formula, symmetry, case, measured, method, remark, result
HgGa2PbBr4 (mercury gallium lead bromide), C2/m, -, -, optB88-vdW, -, effective mass of electrons 0.33 m_0
Mn3ZnC (manganese zinc carbide), Pm-3m, +2.4% biaxial (110) strain at constant perpendicular cell length, -, r²SCAN, doubtful, elastic strain energy 13.13 meV atom⁻¹
Ba2AuAs (barium gold arsenide), R3m, -, -, SCAN0, -, calculated direct band gap 1.871 eV
Sc2GeO5, Cmc2_1, -, Sc2GeO5 (C2/c): volume = 12.69 Å³/atom (diffraction), rigid-ion Morse (force field), -, volume per atom 12.1 Å^3/atom
Rh-Cu-Ga compound Rh3CuGa2, P-3m1, -, -, vdW-DF2, doubtful: it includes the strain energy of another functional's geometry, formation energy -0.22 eV per atom
Co-Ni compound CoNi4, Immm, -, -, SOGGA, -, net spin moment 0.84 Bohr magnetons per atom
Sc2Se (scandium selenide), P6_3/mmc, -, -, rMS-RPBEl, -, formation energy -0.98 eV per atom
Mg-Au-Cu compound MgAuCu2, I4/mmm, -, -, HSE, -, "near-Fermi-level density of states (DOS, window half-width ≈ 0.2 eV) 0.239 states/eV per atom; ⟨v_F⟩ 13.86 10⁵ m/s"
ZrAl2Ge (zirconium aluminum germanide), I4/mmm, -, -, HSE, -, calculated E_gap 0.00 eV
WMoTiC3 (tungsten molybdenum titanium carbide), P-6, -, -, LDA, -, calculated E_gap 0.00 eV
Sc7In, Fm-3m, -, -, r²SCAN, -, formation energy -0.12 eV per atom
ZrSnSSe3, P3m1, at 2 GPa, -, r²SCAN+D3(BJ)-ATM, -, volume per atom 24.0 Å^3/atom
wurtzite gallium(III) arsenide, P6_3mc, ε_biax = +3% in the (11-20) plane, "GaAs (P63mc): highest zone-centre phonon = 267 cm⁻¹ (nanostructure, Raman scattering at room temperature)", PET-OMAD-S+D3(BJ) (machine-learned potential), without LO-TO splitting, highest-frequency Γ mode without LO–TO splitting 255 cm-1
magnesium peroxide, Pa-3, -4.5% biaxial (001) strain at constant perpendicular cell length, -, GAM, -, lowest Γ-point phonon frequency excluding acoustic modes (imaginary reported as negative) 219.1 cm-1
ordered In0.2Ga0.8P0.6As0.4, R3m, P = 1.5 GPa, -, SevenNet-0 (machine-learned potential), without LO-TO splitting, highest-frequency Γ mode without LO–TO splitting 351 cm-1
La2CuAl3, Cm, -, -, vdW-DF3-opt2, -, volume per atom 22.3 Å^3/atom